Simulation summary

Q: What does PBE give for a sheet of W2MoS6 (+0.8% uniaxial strain in its plane, at right angles to a shortest lattice vector)?
A: The EA is 3.98 eV.

Q: What does PET-MAD-S 1.6+D3(BJ) (machine-learned potential) give for GeSSe in C2/m?
A: The E_form is -0.27 eV per atom.

Q: What does PBEsol give for MnFeCo3Ni3 in P-4m2?
A: The net magnetic moment μ is 1.38 μ_B/atom.

Q: What does PBE give for ordered In0.5Ga0.5N in P6_3mc (P = 8 GPa) (remark: doubtful: the gap is so narrow that the bands may be inverted)?
A: The harmonic mean of the directional hole effective masses is 0.721 m_0.

Q: What does PBE give for ordered VAs0.5P3.5 in Cc?
A: The maximum local spin moment is 1.000 μB.

Q: What does HSE06@PBE give for ZnS in P63mc?
A: The computed band-gap energy is 3.42 eV.
As measured, ZnS (phase not stated) has a band gap of 3.68 eV (bulk, approximate value).

Q: What does PET-OMAD-S (machine-learned potential) give for LiMg2Pt in Fm-3m?
A: The mean atomic volume is 16.1 A^3/atom.

Q: What does PBE give for Bi2IrMnO6 in P4mm?
A: The density is 9.525 g/cc, the mean nearest-neighbour distance is 2.087 Å, the unit-cell edge length a is 3.914 Å, the lattice constant c is 8.661 Å and the mean Mn-site bond distance (CN = 6) is 2.074 Å.

Task: estimate the HSE06@PBE result for ordered CdS0.5Se0.5 in P-4m2.
Answer: computed band-gap energy 1.63 eV

Task: estimate the GW (G₀W₀@LDA) result for K3Cl2Br in P-6m2.
Answer: computed band-gap energy 6.93 eV

Task: estimate the rev-vdW-DF2 result for PbZrO3 in P4mm (on the lattice of PbTiO3) (remark: doubtful).
Answer: computed smallest valence-to-conduction band gap at the same k-point 2.629 eV

Q: What does PBE give for ScFe6Ge6 in P6/mmm ([1-100], [11-20] shear strain component = +2.25%)?
A: The density of states within about 0.4 eV of the Fermi energy is 0.794 states/eV per atom, the spin polarisation in the vicinity of the Fermi level is -22.08 %, the maximum local spin moment is 1.899 μB, the elastic strain energy is 1.664 meV atom⁻¹ and the shear component of the stress tensor is 1.688 GPa.
As measured, unstrained ScFe6Ge6 (P6/mmm) has an ordered moment of 1.52 μB (for Fe, 2 K, powder neutron diffraction).

Task: estimate the PBE result for omeiite (OsAs2) in Pnnm.
Answer: computed smallest valence-to-conduction band gap at the same k-point 0.894 eV

Q: What does PBE0 give for K2MgCrF6 in I4/mmm?
A: The net magnetic moment μ is 0.40 μ_B/atom.

Q: What does PBEsol give for LaCaAlTiO6 in F-43m?
A: The density is 5.291 g/cc, the mean nearest-neighbour distance is 2.042 Å, the unit-cell edge length a is 7.601 Å and the mean Ca-site bond distance (CN = 12) is 2.688 Å.

Task: estimate the PBEsol result for scandium tantalate in Cmmm ((100)-plane biaxial strain: -2%).
Answer: elastic strain energy 16.08 meV atom⁻¹ and average in-plane stress (tensile positive) -10.98 GPa

Task: estimate the PBE result for ordered Hf0.5Ti0.5C in C2/m.
Answer: density of states within about 0.2 eV of the Fermi energy 0.148 states/eV per atom

Q: What does PET-OMAD-S (machine-learned potential) give for TaMoN2 in P-3m1?
A: The bulk modulus B_0 is 337 GPa.

Task: estimate the PET-OMat-S+D3(BJ) (machine-learned potential) result for 1T-hafnium disulfide in P-3m1 (uniaxially strained by +2% along [11-20]).
Answer: elastic strain energy 3.432 meV atom⁻¹ and longitudinal stress in uniaxial tension (+) or compression (−) 2.529 GPa

Q: What does PET-MAD-S 1.6 (machine-learned potential) give for C15 CaAl2 in Fd-3m (at 1.5 GPa)?
A: The mean atomic volume is 20.8 A^3/atom.
When CaAl2 (Fd-3m) at ambient pressure is measured, the volume is 21.49 Å³/atom (diffraction).

Task: estimate the PET-OMat-S (machine-learned potential) result for TiAl in P-6m2 (+1% biaxial strain in the (0001) plane) (remark: without LO-TO splitting).
Answer: highest phonon wavenumber at q = 0 (without LO–TO splitting) 341 cm^-1

Q: What does GW (G₀W₀@PBE) give for HfSiO4 in I-4m2 (+1.5% biaxial strain in the (001) plane)?
A: The computed smallest valence-to-conduction band gap at the same k-point is 6.335 eV.

Task: estimate the PBEsol result for Cd6S3Se2Te in Cm (-1% uniaxial strain along [001]).
Answer: mean atomic volume 27.3 A^3/atom

Task: estimate the GFN1-xTB (tight binding) result for ordered Ga0.75Al0.25P in P3m1.
Answer: mean atomic volume 22.2 A^3/atom